According to PBEsol+DMFT at 600 K with a fixed double counting, Ti4FeGe3 (space group I4/mcm) (double counting: fixed, kelvin: 600) has a minimum of the magnetic-ion character at the VBM and at the CBM (DMFT, 0 if gapless or if the gap is set by a wide band) of 0.0 %.

At the PBE level, U$_{2}$Au$_{2}$Bi (space group I4/mmm) shows a magnetic moment of 0.4 μB per atom.

According to r²SCAN+rVV10, CsC$_{2}$N$_{3}$ (space group Imm2) has a density of 2.44 g/cm3, a ΔE vs. competing phases of 165 meV atom⁻¹ and a cohesion energy of 5.21 eV per atom.

According to PBE, BaTe$_{2}$ (space group Pa$\bar{3}$) has a magnetic moment of 0.0 μB per atom.

At the r2SCAN level, PbLa$_{2}$ReO$_{6}$ (space group P$\bar{1}$) shows a density of 7.49 g/cm3, a ΔE vs. competing phases of 94 meV atom⁻¹ and a cohesion energy of 6.14 eV per atom.

According to r²SCAN+rVV10, Li$_{5}$ZnSnSb (space group P$\bar{6}$m2) has a magnetic moment of 0.0 μB per atom.

At the PBE level, CrO3 (space group R3m) shows a magnetic moment of 0.0 μB per atom.

At the HSE06 level, BaBiO$_{2}$Cl (space group Cmcm) shows a calculated E$_{g}$ of 4.3 eV. Experiment gives it a band gap of 3.71 eV (powder, UV-vis diffuse reflectance).

At the r²SCAN+U level, BeMnAl$_{2}$O$_{6}$ (space group P2$_{1}$) shows a largest site-resolved magnetic moment of 2.51 μ_B, a μ_0M_s of 0.00 T and an energy of the lowest non-ferromagnetic order relative to the ferromagnetic state of -7 meV per magnetic atom.

According to r2SCAN, TiCu$_{4}$Be (space group P$\bar{6}$m2) has a shear modulus of elasticity of 62 GPa and a Young's modulus of elasticity of 163 GPa.

According to HSE06, Cs$_{2}$LiScSb$_{2}$ (space group P$\bar{4}$m2) has a calculated smallest direct gap of 2.09 eV.

At the GW (G0W0 from r²SCAN) level, NaLaS$_{2}$ (space group P6$_{3}$mc) shows a calculated E$_{g}$ of 4.1 eV.

According to r2SCAN, LaMnSi$_{2}$ (space group Cmcm) has a density of 5.29 g/cm3, a ΔE vs. competing phases of -2 meV atom⁻¹, a cohesion energy of 4.78 eV per atom and an electronic density of states at the Fermi level N(E$_{F}$) of 0.38 per eV per atom.

According to PBEsol, ThTc$_{2}$Ru$_{2}$B$_{4}$ (space group P4$_{2}$) has a density of 9.90 g/cm3 and an electronic density of states at the Fermi level N(E$_{F}$) of 0.81 per eV per atom.

At the r²SCAN+rVV10 level, Eu(PF6)Cl (space group P63/mmc) shows a calculated smallest direct gap of 1.86 eV.

According to r2SCAN, CaCo2RhB2 (space group Cmmm) has a magnetic moment of 0.0 μB per atom.

According to r2SCAN, Ra$_{2}$BaTeO$_{6}$ (space group Pc) has a calculated E$_{g}$ of 3.7 eV.

At the r²SCAN+D4 level, Cl$_{2}$·2H$_{2}$O (space group C2) shows a magnetic moment of 0.0 μB per atom.

At the r2SCAN level, BaHg$_{2}$P$_{2}$ (space group I4$_{1}$/amd) shows a bulk modulus K of 31 GPa.

At the r²SCAN+rVV10 level, AlOF (space group P$\bar{3}$) (spin polarization neglected) shows a bulk modulus K of 80 GPa.

At the HSE06 level, BiCuF6 (space group R-3) shows a calculated smallest direct gap of 2.09 eV and a density of 4.91 g/cm3.

According to PBE, BiSF (space group P213) has a magnetic moment of 0.0 μB per atom.

According to HSE06, NaLi3Cl4 (space group I-42m) has a volume per atom of 23 Å³/atom.

At the HSE06 level, thiogallate-type CdAl$_{2}$Se$_{4}$ shows a calculated E$_{g}$ of 3.1 eV. In experiments on it, the band gap is 3.08 eV (13 K, optical energy gap).